Nb8Re2O7 in P4/mmm by Meep, on r2SCAN -> contrast of the mask's dense lines 93.7 %, mask's difference in best focus between two pitches 8.1 nm
rhombohedral In3Se4 in R-3m, No. 166 by isotropic Eliashberg theory in r2SCAN -> superconducting temperature by isotropic Eliashberg theory 1.9 K
orthorhombic Ti4BN2 in Cmcm, No. 63 by linear response in r2SCAN -> electron-phonon coupling λ 0.31
tetragonal In4PbSrI8 in I-4, No. 82 by r2SCAN+rVV10 -> computed least direct gap 1.85 eV
w-aluminum nitride by r2SCAN (remark: without LO-TO splitting) -> top optical phonon 740 cm⁻¹ [measured: AlN (F-43m): highest zone-centre phonon = 646 cm⁻¹ (film, infrared spectroscopic ellipsometry)]
YCuO2 in Pnnm by r2SCAN+U -> density 5.77 g/cm³, energy above competing phases 144 meV/atom
cubic Ni2BiO4 in Fd-3m, No. 227 by r2SCAN (remark: the magnetic order is undecided) -> net moment 0.44 μB per atom
rhombohedral Pt2SiS6 in R-3, No. 148 by r2SCAN+rVV10 -> density 5.94 g/cm³, energy above competing phases -22 meV/atom, cohesive energy 4.52 eV/atom
spinel cadmium aluminate in Fd-3m, No. 227, wavelength: 213, thickness: 1000, diameter: 30, bias: 2, gap: HSE06, bands: semilocal by a photodiode's simulation (drift-diffusion, with HSE06's gap and AMSET on r2SCAN's bands) -> photodiode bandwidth 29.93 GHz, quantum efficiency at 213 nm 100 %, bandwidth-efficiency product 29.93 GHz, saturation current density 3543.6 A/cm²
LiGaTi2O6 in C2/m by DD-r2SCANH with spin-orbit coupling -> computed band gap 5.27 eV
Y2NBrF in P-3m1 by r2SCAN+D4 -> density 5.35 g/cm³, energy above competing phases 51 meV/atom, states at Fermi level 0.27 per eV per atom
monoclinic Bi3AsSe2 in C2/c, No. 15 by r2SCAN+rVV10 -> density 8.70 g/cm³, energy above competing phases 125 meV/atom, cohesive energy 2.82 eV/atom, states at Fermi level 0.50 per eV per atom